{"compound": "wolframite-type indium vanadate", "space_group": "P2/c", "system": "at p = 3 GPa", "method": "DFT-r2SCAN", "static dielectric constant": 30.6}
{"compound": "Ir₄CuAl₃", "space_group": "P4/mmm", "method": "optB86b-vdW", "calculated VBM–CBM gap [eV]": 0.00}
{"compound": "MgZnO₂", "space_group": "R3m", "system": "biaxially strained by -1% in the (0001) plane", "method": "rigid-ion Morse (force field)", "energy relative to the unstrained structure [meV per atom]": 1.763, "mean in-plane normal stress in the tension-positive convention [GPa]": -2.404}
{"compound": "Al₄N₂PAs", "space_group": "P3m1", "method": "DFT-r2SCAN", "ΔHf [eV/atom]": -0.75}
{"compound": "CrAu₄", "space_group": "I4/m", "method": "WC", "remark": "not the ground state", "N(E) within ~0.2 eV of EF [states/eV per atom]": 0.515, "degree of spin polarisation around EF [%]": 31.22, "maximum spin magnetic moment on a single atom [μB]": 3.575, "expt.": "ordered moment 3.2 μB (Au4X structure, for Cr, literature magnetic measurement)"}
{"compound": "Cd₅S₂Te₃", "space_group": "I-4m2", "method": "MACE-MPA-0 (machine-learned potential)", "min. optical phonon freq. at Γ (imag. as negative) [cm⁻¹]": 27.92}
{"compound": "HfPdNi", "space_group": "I4mm", "method": "AM05", "N(E) within ~0.2 eV of EF [states/eV per atom]": 0.695, "mean carrier speed at the Fermi energy [10⁵ m/s]": 3.769}
{"compound": "In₄AlSb₄As", "space_group": "Imm2", "method": "DFT-HSE06", "ΔHf [eV/atom]": -0.25}
{"compound": "BaSr₃CaO₅", "space_group": "Cm", "method": "DFT-PBEsol", "average high-frequency dielectric constant": 3.990, "mean long-wavelength refractive index": 1.998}
{"compound": "Al3As2P", "space_group": "P3m1", "method": "DFT-PBEsol", "mean atomic volume [Å³/atom]": 22.0}
{"compound": "rutile tungsten dioxide", "method": "DFT (LDA)", "mean atomic volume [Å³/atom]": 10.7, "expt.": "WO2 (P21/c): volume 11.09 Å³/atom (diffraction)"}
{"compound": "RbMgBi", "space_group": "P4/nmm", "system": "(110) plane strained biaxially by -2.25%, remaining dimensions unchanged", "method": "DFT-r2SCAN", "energy relative to the unstrained structure [meV per atom]": 6.158, "mean in-plane normal stress in the tension-positive convention [GPa]": -1.305}